First-principles data

We ran DFT-r2SCAN on Hg4SSeTe2 in I-42m and found that its lattice constant a is 6.329 Å, its lattice constant c is 12.58 Å, its density is 7.700 g/cm³, its mean distance to the nearest neighbour is 2.671 Å, its shortest distance from Hg to its first shell of neighbours is 2.604 Å and its longest distance from Hg to its first shell of neighbours is 2.815 Å. We ran DFT-r2SCAN on Ti2MoPd in P4/mmm, No. 123 and found that its lattice constant a is 3.163 Å, its lattice constant c is 6.248 Å, its density is 7.918 g/cm³ and its mean distance to the nearest neighbour is 2.707 Å. When Ru2CuAl3 in Cmmm (at 5 GPa) is calculated with DFT-r2SCAN, the lattice constant a is 4.092 Å, the lattice constant b is 12.38 Å, the lattice constant c is 3.028 Å, the density is 7.503 g/cm³, the mean distance to the nearest neighbour is 2.517 Å and the shortest distance from Al to its first shell of neighbours is 2.485 Å. When TaCoRh in C2/m, No. 12 is calculated with DFT-r2SCAN, the lattice constant a is 8.224 Å, the lattice constant b is 3.862 Å, the lattice constant c is 5.343 Å, the density is 13.80 g/cm³, the mean distance to the nearest neighbour is 2.575 Å and the β of the conventional cell is 103.5 °. We ran DFT-r2SCAN on Be4Se3S in Amm2 and found that its lattice constant a is 3.615 Å, its lattice constant b is 8.800 Å, its lattice constant c is 8.672 Å, its density is 3.672 g/cm³ and its mean distance to the nearest neighbour is 2.170 Å. We ran DFT-r2SCAN on In2Ga3As2Sb3 in R3m, No. 160 ((10-10) plane strained biaxially by +1%) and found that its lattice constant a is 4.319 Å, its lattice constant c is 53.74 Å, its density is 5.428 g/cm³, its mean distance to the nearest neighbour is 2.612 Å, its shortest distance from Sb to its first shell of neighbours is 2.654 Å and its longest distance from Sb to its first shell of neighbours is 2.855 Å. We ran DFT-r2SCAN on B2 NiMn (uniaxial strain ∥ [111]: +4.5%) and found that its lattice constant a is 2.952 Å, its density is 7.352 g/cm³, its mean distance to the nearest neighbour is 2.526 Å, its shortest distance from Mn to its first shell of neighbours is 2.526 Å, its longest distance from Mn to its first shell of neighbours is 2.645 Å and its mean transverse strain is -0.809 %. As measured, unstrained NiMn (Pm-3m) has a = 2.98 Å (diffraction). When HfTiSe2Te2 in Pm, No. 6 is calculated with r2SCAN+D3(BJ), the lattice constant a is 6.457 Å, the lattice constant b is 3.757 Å, the lattice constant c is 6.509 Å, the density is 6.725 g/cm³, the mean distance to the nearest neighbour is 2.654 Å and the β of the conventional cell is 90.03 °. When LaNiPdAs2 in I-4m2, No. 119 ((110) plane strained biaxially by +1%) is calculated with DFT-PBEsol, the lattice constant a is 4.197 Å, the lattice constant c is 10.28 Å, the density is 8.325 g/cm³, the mean distance to the nearest neighbour is 2.604 Å, the shortest distance from Pd to its first shell of neighbours is 2.452 Å and the longest distance from Pd to its first shell of neighbours is 2.452 Å. We ran DFT-r2SCAN on ordered Mg0.75Zn0.25O in Cmmm, No. 65 (under 4 GPa) and found that its lattice constant a is 5.916 Å, its lattice constant b is 8.370 Å, its lattice constant c is 2.963 Å, its density is 4.579 g/cm³, its mean distance to the nearest neighbour is 2.080 Å and its shortest distance from O to its first shell of neighbours is 2.067 Å. We ran DFT-r2SCAN on Lu4N2S2Se in C2/m, No. 12 and found that its lattice constant a is 12.64 Å, its lattice constant b is 3.744 Å, its lattice constant c is 9.740 Å, its density is 7.913 g/cm³, its mean distance to the nearest neighbour is 2.314 Å and its β of the conventional cell is 127.5 °. When h-BN-type MgO (under 2 GPa) is calculated with DFT-r2SCAN, the lattice constant a is 3.462 Å, the lattice constant c is 4.157 Å, the density is 3.102 g/cm³, the mean distance to the nearest neighbour is 1.999 Å, the shortest distance from O to its first shell of neighbours is 1.999 Å and the longest distance from O to its first shell of neighbours is 2.079 Å. Measurements on MgO (periclase, Fm-3m) at ambient pressure find a density of 3.58 g/cm³ (298 K). When ordered Mg0.5Zn0.5O in P4/mmm, No. 123 (uniaxial strain ∥ [110]: -1.5%) is calculated with DFT-r2SCAN, the lattice constant a is 2.986 Å, the lattice constant c is 4.255 Å, the density is 5.329 g/cm³, the mean distance to the nearest neighbour is 2.090 Å, the shortest distance from O to its first shell of neighbours is 2.090 Å and the longest distance from O to its first shell of neighbours is 2.132 Å. When Ti3CN2 in I4/mmm, No. 139 is calculated with DFT-r2SCAN, the lattice constant a is 3.013 Å, the lattice constant c is 12.86 Å, the density is 5.224 g/cm³ and the mean distance to the nearest neighbour is 2.119 Å. When LiBeP in P4/nmm (-0.75% uniaxial strain along [001]) is calculated with DFT-PBEsol, the lattice constant a is 3.585 Å, the lattice constant c is 5.907 Å, the density is 2.053 g/cm³, the mean distance to the nearest neighbour is 2.321 Å, the shortest distance from P to its first shell of neighbours is 2.215 Å and the longest distance from P to its first shell of neighbours is 2.215 Å. Experiment gives unstrained LiBeP (anti-PbFCl type, P4/nmm) a density of 1.98 g/cm³. Experiment gives unstrained LiBeP (P4/nmm) a = 3.617, c = 6.032 Å (diffraction). We ran DFT-r2SCAN on orthorhombic BaSi2 (uniaxial strain ∥ [010]: -1%) and found that its lattice constant a is 9.088 Å, its lattice constant b is 6.683 Å, its lattice constant c is 11.62 Å, its density is 3.642 g/cm³, its mean distance to the nearest neighbour is 2.730 Å and its shortest distance from Ba to its first shell of neighbours is 3.389 Å. When BaSi2 (Pnma) is measured, a = 8.92, b = 6.75, c = 11.57 Å (diffraction, on the paper's own axes). When unstrained BaSi2 (orthorhombic BaSi2 type, Pnma) is measured, the density is 3.68 g/cm³. When WSTe in R3m (at 1.5 GPa) is calculated with r2SCAN+D3(BJ), the lattice constant a is 3.332 Å, the lattice constant c is 19.43 Å, the density is 9.159 g/cm³, the mean distance to the nearest neighbour is 2.516 Å, the shortest distance from Te to its first shell of neighbours is 2.704 Å and the longest distance from Te to its first shell of neighbours is 2.704 Å. When LaAgZnIn in F-43m, No. 216 is calculated with DFT-r2SCAN, the lattice constant a is 7.127 Å, the density is 7.833 g/cm³ and the mean distance to the nearest neighbour is 3.086 Å. When Mo5RuPtAl in Pmm2, No. 25 is calculated with DFT-PBEsol, the lattice constant a is 4.892 Å, the lattice constant b is 4.911 Å, the lattice constant c is 4.945 Å, the density is 11.22 g/cm³ and the mean distance to the nearest neighbour is 2.484 Å. We ran HSE06+D3 on BI3 in P6_3/m, No. 176 (under 6 GPa) and found that its lattice constant a is 6.429 Å, its lattice constant c is 6.375 Å, its density is 5.698 g/cm³, its mean distance to the nearest neighbour is 2.086 Å, its shortest distance from B to its first shell of neighbours is 2.086 Å and its longest distance from B to its first shell of neighbours is 2.086 Å. Experiment gives BI3 (BCl3 type, P63/m) at ambient pressure a = 7 Å. Experiment gives BI3 (P63/m) at ambient pressure a density of 3.96 g/cm³ (298 K). When Rb2LaBiTe4 in P2/m is calculated with DFT-r2SCAN, the lattice constant a is 8.111 Å, the lattice constant b is 4.678 Å, the lattice constant c is 8.934 Å, the density is 5.290 g/cm³, the mean distance to the nearest neighbour is 3.322 Å and the β of the conventional cell is 107.6 °. When Ga3PSb2 in I-4m2, No. 119 (under 1.5 GPa) is calculated with DFT-r2SCAN, the lattice constant a is 4.147 Å, the lattice constant c is 17.57 Å, the density is 5.316 g/cm³, the mean distance to the nearest neighbour is 2.512 Å, the shortest distance from P to its first shell of neighbours is 2.429 Å and the longest distance from P to its first shell of neighbours is 2.429 Å. When Ni2AuCu3 in P4/mmm, No. 123 is calculated with DFT-r2SCAN, the lattice constant a is 2.893 Å, the lattice constant c is 8.656 Å, the density is 11.57 g/cm³ and the mean distance to the nearest neighbour is 2.470 Å. We ran DFT-r2SCAN on CsTlCu2Br3Cl in P1, No. 1 ((001) plane strained biaxially by +2.4%) and found that its lattice constant a is 6.912 Å, its lattice constant b is 7.218 Å, its density is 4.416 g/cm³, its mean distance to the nearest neighbour is 2.481 Å, its shortest distance from Cl to its first shell of neighbours is 2.124 Å and its longest distance from Cl to its first shell of neighbours is 2.124 Å.